DFT results

Compound, Symmetry, Case, Theory, Remark, Result, measured
stannous oxide (SnO), -, "2D form, +3% in-plane biaxial strain", PBEsol, -, CBM depth below vacuum 2.8 eV, -
LiNaClBr, R3m, -3% (0001) biaxial strain, r2SCAN, -, mean high-frequency relative permittivity 2.795, -
ferroelectric LiTaO3, R3c, -, PBEsol, -, mean atomic volume 11 Å^3/atom, "volume = 10.57 Å³/atom (293 K, diffraction)"
filled skutterudite LaFe4Sb12, -, -, PBEsol, -, E_f -0.3 eV atom⁻¹, -
BaSrZrNbO6, F-43m, +0.8% (110) biaxial strain, RPBE, -, electronic density of states near the Fermi level (within about 0.2 eV) 0.209 states/eV per atom, -
cubic aluminium phosphide, -, shear strain of +3.38% between the [110] and [001] directions, GW (G₀W₀@PBE), -, computed E_g 2.1 eV, "unstrained AlP (F-43m): band gap = 2.45 eV (300 K, indirect absorption edge)"
SiGe, R-3m, uniaxial strain ε = -1% along [11-20], PBEsol, -, energy relative to the unstrained structure 0.986 meV per atom; uniaxial stress (tension positive) -1.458 GPa, -
W2MoO9, Cmmm, -, HSE06@PBE, -, computed E_g 1.8 eV, -
BAlN2, P-4m2, -, PBE, -, mean atomic volume 8 Å^3/atom, -
MgCdZn4O6, P3m1, -, PBE, -, E_f -1.5 eV atom⁻¹, -
InGaAl2O6, Cm, -, PBE, doubtful: it includes the strain energy of another functional's geometry, E_f -2.3 eV atom⁻¹, -
InCr3O4Cl4, -, "2D form, +1.5% in-plane biaxial strain", PBEsol, doubtful, VBM depth below vacuum 5.7 eV, -
HgZnS2, P3m1, -, r2SCAN, -, lowest Γ-point phonon frequency excluding acoustic modes (imaginary reported as negative) 39.97 cm⁻¹, -
Hf2TiNbN4, R3m, +2% biaxial strain in the (0001) plane, PBEsol, -, lattice parameter a 3.170 Å; lattice constant c 29.90 Å; density 10.60 g/cm3; mean NN distance 2.198 Å; distance from niobium to the closest atom in its first coordination shell 2.209 Å; longest Nb bond length in the first coordination shell 2.232 Å, -
Sr2CrVO6, P4/mmm, "ordered, space group P4/mmm, 33% unlike pairs", PBE, -, net magnetic moment μ 0.2 Bohr magnetons per atom, -
hcp tantalum metal, -, -, PET-OMAD-S (machine-learned potential), -, lowest Γ-point phonon frequency excluding acoustic modes (imaginary reported as negative) 92.92 cm⁻¹, -